- rock-salt titanium monocarbide (space group Fm-3m, #225), Ti-site Co (Co_Ti), 1 in every 16 substituted: r²SCAN lattice parameter a 4.311 angstrom, mean distance between the dopant and its 6 nearest neighbours 2.133 angstrom, volumetric strain based on volume per atom -1.171 %
- Ca3Pd4Al4 (space group I-42m, #121): r²SCAN lattice parameter a 7.716 angstrom, lattice parameter c 7.715 angstrom
- Sb2S2Se (space group R-3m, #166): r2SCAN+D3(BJ) lattice parameter a 3.931 angstrom, lattice parameter c 28.20 angstrom
- Bi3Se3O (space group P63/m, #176): r²SCAN lattice parameter a 8.693 angstrom, lattice parameter c 6.108 angstrom, density 7.310 g/cm³, avg. NN distance rNN 2.504 angstrom, shortest interatomic contact 2.212 angstrom
- ScTaO4 (scandium orthotantalate) (space group Pnc2, #30): r²SCAN lattice parameter a 5.158 angstrom, lattice constant b 4.789 angstrom, lattice parameter c 5.698 angstrom, density 6.841 g/cm³, avg. NN distance rNN 1.954 angstrom, mean Ta–neighbor distance (6 nearest neighbors) 2.010 angstrom
- Sc2Sb (space group P4/nmm, #129): r²SCAN lattice parameter a 4.219 angstrom, lattice parameter c 7.810 angstrom, density 5.058 g/cm³, avg. NN distance rNN 2.953 angstrom, shortest interatomic contact 2.939 angstrom; vs lab value: a = 4.211, c = 7.814 Å (293 K, diffraction)
- BaInAs (space group Pnma, #62), As-site P (P_As), 12.5% P-doped: r²SCAN lattice parameter a 7.905 angstrom, lattice constant b 5.069 angstrom, lattice parameter c 9.586 angstrom, mean distance between the dopant and its 2 nearest neighbours 2.688 angstrom, volumetric strain based on volume per atom -0.785 %
- DyRu3B2 (space group P6/mmm, #191), B-site C (C_B), 1 in every 12 substituted: PBEsol lattice parameter a 5.449 angstrom, lattice parameter c 2.969 angstrom, mean distance between the dopant and its 6 nearest neighbours 2.113 angstrom, volumetric strain based on volume per atom -0.323 %
- YTiNbIr2 (space group I-4m2, #119): r²SCAN lattice parameter a 4.347 angstrom, lattice parameter c 10.49 angstrom, density 10.29 g/cm³, avg. NN distance rNN 2.710 angstrom, shortest interatomic contact 2.554 angstrom
- sillimanite (Al2SiO5) (space group Pnma, #62), Al-site Pt (Pt_Al) (6-fold site), 1 in every 8 substituted: HSE06 lattice parameter a 7.855 angstrom, lattice constant b 5.821 angstrom, lattice parameter c 7.571 angstrom, mean distance between the dopant and its 6 nearest neighbours 2.093 angstrom, volumetric strain based on volume per atom 4.107 %
- Ba2SrAg (space group R3m): r²SCAN lattice parameter a 4.622 angstrom, lattice parameter c 34.33 angstrom
- LiLaC2O6 (space group C2/c, #15), O-site Cl (Cl_O) (site 3 of 3), 1 in every 24 substituted: HSE06 lattice parameter a 10.29 angstrom, lattice constant b 8.172 angstrom, lattice parameter c 6.981 angstrom, ⟨dNN⟩ at the dopant site 2.424 angstrom, volumetric strain based on volume per atom 5.132 %
- ordered ZnS0.5Se0.25Te0.25 (space group Pm, #6), -2.4% in-plane biaxial strain, (001)-oriented (hexagonal parent {10-10}): PBEsol lattice parameter a 6.349 angstrom, lattice constant b 3.866 angstrom, lattice parameter c 6.991 angstrom
- Ti3Ni3Ge2Si (space group P-62m, #189): r²SCAN lattice parameter a 6.175 angstrom, lattice parameter c 3.657 angstrom, density 6.780 g/cm³, avg. NN distance rNN 2.441 angstrom, shortest interatomic contact 2.359 angstrom
- BeAg2SnS4 (space group I-42m, #121): r²SCAN lattice parameter a 5.253 angstrom, lattice parameter c 12.26 angstrom
- Al6N2P3As (space group Cm, #8), N-site C (C_N) (site 1 of 2), 1 in every 6 substituted: r²SCAN lattice parameter a 13.70 angstrom, lattice constant b 3.556 angstrom, lattice parameter c 8.598 angstrom, mean distance between the dopant and its 4 nearest neighbours 1.979 angstrom, volumetric strain based on volume per atom 0.391 %
- SnAsTe3 (space group P21/m, #11): PBEsol lattice parameter a 7.343 angstrom, lattice constant b 4.039 angstrom, lattice parameter c 10.52 angstrom, density 6.321 g/cm³, avg. NN distance rNN 2.858 angstrom, β (conventional cell) 103.9 °
- BaTiN2 (space group P4/nmm, #129): r²SCAN lattice parameter a 3.988 angstrom, lattice parameter c 8.039 angstrom, density 5.538 g/cm³, avg. NN distance rNN 2.140 angstrom, average distance from N to the nearest atom 1.956 angstrom
- V4InC2As (space group P-6m2, #187): r²SCAN lattice parameter a 3.055 angstrom, lattice parameter c 12.39 angstrom
- KNbO3 (potassium niobium oxide) (space group P4mm, #99): r²SCAN lattice parameter a 3.977 angstrom; vs lab value: a = 3.997 Å (tetragonal perovskite)
- VW3Cr2B4 (space group C2): r²SCAN lattice parameter a 8.125 angstrom, lattice constant b 8.144 angstrom, lattice parameter c 3.105 angstrom
- CaYPt4In2 (space group P-6m2, #187): r²SCAN lattice parameter a 4.553 angstrom, lattice parameter c 9.038 angstrom, density 11.66 g/cm³, avg. NN distance rNN 2.808 angstrom, shortest interatomic contact 2.726 angstrom
- MgZr6Al (space group P4/mmm): r²SCAN lattice parameter a 4.434 angstrom, lattice parameter c 8.831 angstrom
- Mg2AgGeTe4 (space group I-42m, #121), Ge-site Sb (Sb_Ge), 1 in every 5 substituted: r²SCAN lattice parameter a 6.531 angstrom, lattice parameter c 12.67 angstrom, mean distance between the dopant and its 4 nearest neighbours 2.974 angstrom, volumetric strain based on volume per atom 1.369 %